Calculated properties

compound	space group	system	theory	remark	result	observed
Zn$_2$FeF$_6$	No. 136	-	PBE+U	-	max. atomic spin moment m$_s$ 3.790 Bohr magnetons	-
Sn$_4$Pt$_4$Eu	No. 194	-	PBE+U	-	max. atomic spin moment m$_s$ 6.710 Bohr magnetons	-
GdBi	Fm-3m	-	r²SCAN+D4	-	max. atomic spin moment m$_s$ 6.795 Bohr magnetons	-
La16Mn2Al11	P-62m	-	GGA-PBE	-	max. atomic spin moment m$_s$ 3.520 Bohr magnetons	-
Gd$_2$O$_2$S	No. 164	using the Lu$_2$O$_2$S cell parameters	GGA-PBEsol	-	max. atomic spin moment m$_s$ 6.872 Bohr magnetons	unstrained Gd2O2S (P-3m1): ordered moment 6.78 μB (powder, for Gd, 1.8 K, magnetisation plateau above 12 T)
K2Sb2Ni2O7	P-3m1	-	PBE+U	-	max. atomic spin moment m$_s$ 2.050 Bohr magnetons	-
CsCl-type CoHf	-	under 4 GPa	MS2	not the ground state; doubtful	max. atomic spin moment m$_s$ 1.237 Bohr magnetons	-
MnAgKO$_2$	No. 40	-	r²SCAN	-	max. atomic spin moment m$_s$ 4.280 Bohr magnetons	-
Rh$_6$GdSi$_4$	No. 187	-	PBE+U	-	max. atomic spin moment m$_s$ 6.890 Bohr magnetons	-
Rb2MnF4	I4/mmm	+1.5% biaxial strain in the (001) plane	LDA	-	max. atomic spin moment m$_s$ 4.782 Bohr magnetons	-
RuSrO$_3$	No. 74	(001)-plane biaxial strain: +1.5%	HSE03	-	max. atomic spin moment m$_s$ 1.177 Bohr magnetons	unstrained RuSrO3 (perovskite, Pnma): ordered moment 1.4 μB (for Ru, neutron diffraction)
CoGeVO$_4$	No. 62	-	PBE+U	-	max. atomic spin moment m$_s$ 2.710 Bohr magnetons	-
Na3Cr3GeO8	P2/m	-	PBEsol+U	-	max. atomic spin moment m$_s$ 2.482 Bohr magnetons	-
Ba4La2Co6O13	Fmmm	-	PBE+U	-	max. atomic spin moment m$_s$ 2.590 Bohr magnetons	-
Pt$_2$MnSr$_2$O$_7$	No. 113	-	r²SCAN	-	max. atomic spin moment m$_s$ 3.710 Bohr magnetons	-
SbVS4	P-6m2	on the lattice of SbNbS4	HSE	-	max. atomic spin moment m$_s$ 1.321 Bohr magnetons	-
MnTiSr$_2$O$_6$	No. 123	+1.5% shear deformation between [110] and [001]	GGA-PBE	not the ground state	max. atomic spin moment m$_s$ 2.588 Bohr magnetons	-
CoZr$_2$Ge$_4$	No. 63	-	GGA-PBE	-	max. atomic spin moment m$_s$ 0.000 Bohr magnetons	-
FeMnIn$_2$O$_6$	No. 187	+1.12% shear deformation between [0001] and [1$\bar{1}$00]	LDA	-	max. atomic spin moment m$_s$ 4.072 Bohr magnetons	-
PtCrAs	No. 189	-	r²SCAN	-	max. atomic spin moment m$_s$ 3.385 Bohr magnetons	-
Co$_3$MnLi$_4$O$_8$	No. 166	(0001)-plane biaxial strain: -1%	HSE	-	max. atomic spin moment m$_s$ 1.940 Bohr magnetons	-
AlMo$_4$S$_8$	No. 216	-	r²SCAN	doubtful: the smearing may have much effect on the result	max. atomic spin moment m$_s$ 0.002 Bohr magnetons	-
Al$_4$Ni$_{15}$Mo	No. 123	-	GGA-PBE	-	max. atomic spin moment m$_s$ 0.260 Bohr magnetons	-
MnS	No. 166	uniaxial strain ∥ [0001]: +1.6%, transverse dimensions constant	WC	-	max. atomic spin moment m$_s$ 4.130 Bohr magnetons; E$_{strained}$ − E$_{unstrained}$ 1.728 meV atom⁻¹; uniaxial stress (tension positive) 2.076 GPa	unstrained MnS (α, Fm-3m): ordered moment 5 μB (for Mn, 4.2 K)
Na$_2$H$_4$NiSe$_2$O$_{10}$	No. 2	(100)-plane biaxial strain: +1%	r²SCAN0	-	max. atomic spin moment m$_s$ 1.797 Bohr magnetons	-
CoBr$_2$	-	2D sheet, -1.5% equibiaxial in-plane strain	GGA-PBEsol	-	max. atomic spin moment m$_s$ 2.372 Bohr magnetons; E$_{strained}$ − E$_{unstrained}$ 3.103 meV atom⁻¹; mean in-plane stress (σ$_{xx}$ + σ$_{yy}$)/2 (negative in compression) -0.843 N/m	-
VZn$_4$N$_4$	No. 215	-	HSE	-	max. atomic spin moment m$_s$ 1.172 Bohr magnetons	-
Rh$_3$Eu$_3$Sb$_4$	No. 220	-	PBE+U	-	max. atomic spin moment m$_s$ 6.710 Bohr magnetons	-
Mn8Co13Ga2C6	Fm-3m	-	GGA-PBE	-	max. atomic spin moment m$_s$ 1.750 Bohr magnetons	-
CaRuO3	I4/mcm	-	HSE	-	max. atomic spin moment m$_s$ 1.460 Bohr magnetons	-
paraelectric hexagonal YMnO3	P63/mmc	-	GGA-PBEsol	-	max. atomic spin moment m$_s$ 3.653 Bohr magnetons	YMnO3 (hexagonal YMnO3 type, P63cm): ordered moment 3.5 μB (for Mn, neutron diffraction)
VWCa$_2$O$_6$	No. 14	-	PBE+U	-	max. atomic spin moment m$_s$ 2.560 Bohr magnetons	-